Calculated properties

DFT (PBEsol) run on In3PSb2 (space group Imm2, No. 44), [100] axis strained uniaxially by +0.75% finished: unit-cell edge length a = 4.491 angstrom, unit cell dimension b = 13.38 angstrom, lattice constant c = 6.264 angstrom, calculated density = 5.460 g/cm3, avg. NN distance rNN = 2.646 angstrom, shortest Sb–X distance (X in the first shell) = 2.802 angstrom
PBE+U run on Li2Mn3GaO6 (space group C2, No. 5) finished: unit-cell edge length a = 5.396 angstrom, unit cell dimension b = 8.994 angstrom, lattice constant c = 10.08 angstrom, conventional-cell β = 97.40 °
DFT (PBE) run on ordered Hf0.25Ti0.75O2 (space group P-4m2, No. 115) finished: unit-cell edge length a = 3.859 angstrom, lattice constant c = 9.926 angstrom, calculated density = 5.057 g/cm3, avg. NN distance rNN = 1.980 angstrom
r2SCAN meta-GGA run on ordered AlP0.5As0.5 (space group P3m1, No. 156), (0001) plane strained biaxially by +1.5% finished: unit-cell edge length a = 4.003 angstrom, lattice constant c = 19.18 angstrom, calculated density = 2.992 g/cm3, avg. NN distance rNN = 2.410 angstrom, shortest Al–X distance (X in the first shell) = 2.375 angstrom, maximum distance from Al to its first-shell neighbors = 2.458 angstrom
PBE+U run on GdFe4Ga2 (space group Pnnm, No. 58) finished: unit-cell edge length a = 6.666 angstrom, unit cell dimension b = 7.795 angstrom, lattice constant c = 4.085 angstrom
PBE+U run on BaMn3O7 (space group Pmmn, No. 59) finished: unit-cell edge length a = 5.365 angstrom, unit cell dimension b = 10.66 angstrom, lattice constant c = 5.881 angstrom
r2SCAN meta-GGA run on La2ScAlO6 (space group P4/mmm, No. 123), pressure: 4 GPa finished: unit-cell edge length a = 3.922 angstrom, lattice constant c = 7.711 angstrom, calculated density = 6.239 g/cm3, avg. NN distance rNN = 2.062 angstrom, shortest Sc–X distance (X in the first shell) = 1.961 angstrom, maximum distance from Sc to its first-shell neighbors = 2.053 angstrom
DFT (PBE) run on PtNi3Si4 (space group Pm, No. 6), pressure: 2.5 GPa finished: unit-cell edge length a = 5.254 angstrom, unit cell dimension b = 3.420 angstrom, lattice constant c = 5.719 angstrom, calculated density = 7.812 g/cm3, avg. NN distance rNN = 2.313 angstrom, shortest Pt–X distance (X in the first shell) = 2.380 angstrom
DFT (PBEsol) run on wurtzite ZnO (space group P63mc), at 8 GPa finished: unit-cell edge length a = 3.185 angstrom, lattice constant c = 5.140 angstrom, calculated density = 5.985 g/cm3, avg. NN distance rNN = 1.941 angstrom, shortest Zn–X distance (X in the first shell) = 1.941 angstrom, maximum distance from Zn to its first-shell neighbors = 1.948 angstrom [experiment: ZnO (P63mc) at ambient pressure: a = 3.25, c = 5.206 Å; ZnO (hexagonal, P63mc) at ambient pressure: density = 5.66 g/cm³]
DFT (PBEsol) run on Ca2SiO4 (space group P21/c, No. 14) finished: unit-cell edge length a = 5.712 angstrom, unit cell dimension b = 8.200 angstrom, lattice constant c = 9.095 angstrom, calculated density = 3.052 g/cm3, avg. NN distance rNN = 1.829 angstrom, conventional-cell β = 118.4 ° [experiment: a = 5.48 Å (X-ray diffraction by Midgley, on the paper's own axes), density = 3.27 g/cm³ (β, 298 K)]
DFT (PBE) run on Mg3ZnO4 (space group Pm-3m) finished: unit-cell edge length a = 4.273 angstrom, calculated density = 4.306 g/cm3, avg. NN distance rNN = 2.136 angstrom, shortest Zn–X distance (X in the first shell) = 2.136 angstrom, maximum distance from Zn to its first-shell neighbors = 2.136 angstrom
DFT (PBEsol) run on TiW4 (space group Fmmm, No. 69), (001) plane strained biaxially by +0.8% finished: unit-cell edge length a = 3.171 angstrom, unit cell dimension b = 4.514 angstrom, lattice constant c = 22.14 angstrom, calculated density = 16.42 g/cm3, avg. NN distance rNN = 2.718 angstrom, shortest W–X distance (X in the first shell) = 2.715 angstrom
DFT (PBE) run on ordered Ge0.2Si0.8C (space group I-4m2, No. 119) finished: unit-cell edge length a = 3.128 angstrom, lattice constant c = 22.10 angstrom, calculated density = 3.763 g/cm3, avg. NN distance rNN = 1.907 angstrom, shortest Ge–X distance (X in the first shell) = 1.969 angstrom, maximum distance from Ge to its first-shell neighbors = 1.969 angstrom
DFT (PBEsol) run on La2RuAlO6 (space group P4/mmm, No. 123), pressure: 5 GPa finished: unit-cell edge length a = 3.825 angstrom, lattice constant c = 7.633 angstrom, calculated density = 7.464 g/cm3, avg. NN distance rNN = 2.041 angstrom, shortest La–X distance (X in the first shell) = 2.685 angstrom, maximum distance from La to its first-shell neighbors = 2.718 angstrom
DFT (PBE) run on Ni2Cu3Al (space group Pm, No. 6), (001) plane strained biaxially by -2.4% finished: unit-cell edge length a = 4.259 angstrom, unit cell dimension b = 2.563 angstrom, lattice constant c = 12.82 angstrom, calculated density = 7.952 g/cm3, avg. NN distance rNN = 2.471 angstrom, shortest Ni–X distance (X in the first shell) = 2.456 angstrom
DFT (PBE) run on CuCo4AlSe8 (space group F-43m, No. 216) finished: unit-cell edge length a = 10.14 angstrom, calculated density = 6.108 g/cm3, avg. NN distance rNN = 2.396 angstrom
DFT (PBE) run on cubic double perovskite Ba2NaOsO6 finished: unit-cell edge length a = 8.365 angstrom, calculated density = 6.626 g/cm3, avg. NN distance rNN = 2.154 angstrom [experiment: a = 8.256 Å (10 K, time-of-flight neutron powder diffraction)]
DFT (PBE) run on HfGeO4 (space group P-4m2, No. 115), pressure: 8 GPa finished: unit-cell edge length a = 3.421 angstrom, lattice constant c = 5.332 angstrom, calculated density = 8.384 g/cm3, avg. NN distance rNN = 1.945 angstrom, shortest Ge–X distance (X in the first shell) = 1.915 angstrom, maximum distance from Ge to its first-shell neighbors = 1.915 angstrom
DFT (PBEsol) run on cubic Y2O3, pressure: 8 GPa finished: unit-cell edge length a = 10.37 angstrom, calculated density = 5.375 g/cm3, avg. NN distance rNN = 2.199 angstrom, shortest Y–X distance (X in the first shell) = 2.195 angstrom, maximum distance from Y to its first-shell neighbors = 2.295 angstrom, relative volume change = -4.718 % [experiment: Y2O3 (bixbyite, Ia-3) at ambient pressure: a = 10.6 Å (phase in directionally solidified NiO-Y2O3 eutectic, X-ray diffraction); Y2O3 (cubic, Ia-3) at ambient pressure: density = 5.03 g/cm³ (X-ray density)]
DFT (PBE) run on HfTi6C7 (space group R-3m, No. 166), pressure: 12 GPa finished: unit-cell edge length a = 3.057 angstrom, lattice constant c = 52.25 angstrom, calculated density = 6.475 g/cm3, avg. NN distance rNN = 2.154 angstrom, shortest Ti–X distance (X in the first shell) = 2.147 angstrom, maximum distance from Ti to its first-shell neighbors = 2.148 angstrom
rev-vdW-DF2 run on PbGeMo2Te6 (space group R3, No. 146), (0001) plane strained biaxially by +1% finished: unit-cell edge length a = 7.317 angstrom, lattice constant c = 19.41 angstrom, calculated density = 6.851 g/cm3, avg. NN distance rNN = 2.777 angstrom, shortest Pb–X distance (X in the first shell) = 3.111 angstrom, maximum distance from Pb to its first-shell neighbors = 3.661 angstrom
DFT (PBE) run on ordered Ge1.5Si1.5N4 (space group P-6, No. 174) finished: unit-cell edge length a = 7.890 angstrom, lattice constant c = 3.017 angstrom, calculated density = 4.229 g/cm3, avg. NN distance rNN = 1.776 angstrom
rev-vdW-DF2 run on Ge2SbGaTe5 (space group P3m1), -1.6% biaxial strain in the (0001) plane finished: unit-cell edge length a = 4.127 angstrom, lattice constant c = 17.06 angstrom, calculated density = 6.431 g/cm3, avg. NN distance rNN = 2.911 angstrom, shortest Te–X distance (X in the first shell) = 2.761 angstrom, maximum distance from Te to its first-shell neighbors = 3.170 angstrom
DFT (PBEsol) run on Zr4CN3 (space group R-3m, No. 166), (0001) plane strained biaxially by +2.4% finished: unit-cell edge length a = 3.321 angstrom, lattice constant c = 31.23 angstrom, calculated density = 6.997 g/cm3, avg. NN distance rNN = 2.309 angstrom, shortest N–X distance (X in the first shell) = 2.304 angstrom, maximum distance from N to its first-shell neighbors = 2.342 angstrom
r2SCAN meta-GGA run on TiNb4Ru5 (space group P4/mmm) finished: unit-cell edge length a = 3.061 angstrom, lattice constant c = 16.54 angstrom, calculated density = 9.908 g/cm3, avg. NN distance rNN = 2.714 angstrom
DFT (PBEsol) run on Cu (space group Fm-3m) finished: unit-cell edge length a = 3.578 angstrom, calculated density = 9.213 g/cm3, avg. NN distance rNN = 2.530 angstrom, minimum Cu–neighbor distance d_min = 2.530 angstrom [experiment: a = 3.615 Å (ccp), density = 8.93 g/cm³ (fcc)]
DFT (PBEsol) run on CuAl2O2S2 (space group Imma, No. 74) finished: unit-cell edge length a = 5.941 angstrom, unit cell dimension b = 7.171 angstrom, lattice constant c = 8.472 angstrom, calculated density = 3.932 g/cm3, avg. NN distance rNN = 2.026 angstrom, shortest Al–X distance (X in the first shell) = 1.893 angstrom
r2SCAN+D3(BJ) run on In3Ga3S2Se4 (space group Cm, No. 8), [100] axis strained uniaxially by -2% finished: unit-cell edge length a = 16.33 angstrom, unit cell dimension b = 3.821 angstrom, lattice constant c = 11.98 angstrom, calculated density = 5.017 g/cm3, avg. NN distance rNN = 2.471 angstrom, shortest Se–X distance (X in the first shell) = 2.432 angstrom
DFT (PBEsol) run on FeNi (space group R-3m, No. 166) finished: unit-cell edge length a = 2.472 angstrom, lattice constant c = 12.21 angstrom, calculated density = 8.830 g/cm3, avg. NN distance rNN = 2.472 angstrom, minimum Ni–neighbor distance d_min = 2.472 angstrom [experiment: FeNi (tetrataenite, P4/mmm): density = 8.275 g/cm³ (calculated from cell)]
DFT (PBEsol) run on TaNbO5 (space group P2/m, No. 10), (010) plane strained biaxially by -0.5% finished: unit-cell edge length a = 6.163 angstrom, unit cell dimension b = 3.789 angstrom, lattice constant c = 7.294 angstrom, calculated density = 6.899 g/cm3, avg. NN distance rNN = 1.950 angstrom, shortest Ta–X distance (X in the first shell) = 1.921 angstrom
DFT (PBEsol) run on In3GaP4 (space group Pmm2), +3% biaxial strain in the (001) plane finished: unit-cell edge length a = 4.195 angstrom, unit cell dimension b = 8.409 angstrom, lattice constant c = 5.578 angstrom, calculated density = 4.541 g/cm3, avg. NN distance rNN = 2.476 angstrom, shortest In–X distance (X in the first shell) = 2.547 angstrom
DFT (PBEsol) run on rhodochrosite (MnCO3) finished: unit-cell edge length a = 4.746 angstrom, lattice constant c = 15.40 angstrom, calculated density = 3.813 g/cm3, avg. NN distance rNN = 1.468 angstrom, shortest Mn–X distance (X in the first shell) = 2.165 angstrom, maximum distance from Mn to its first-shell neighbors = 2.165 angstrom [experiment: a = 4.768, c = 15.635 Å (rhodochrosite, single crystal, X-ray diffraction), density = 3.65 g/cm³ (single crystal, artificial crystals)]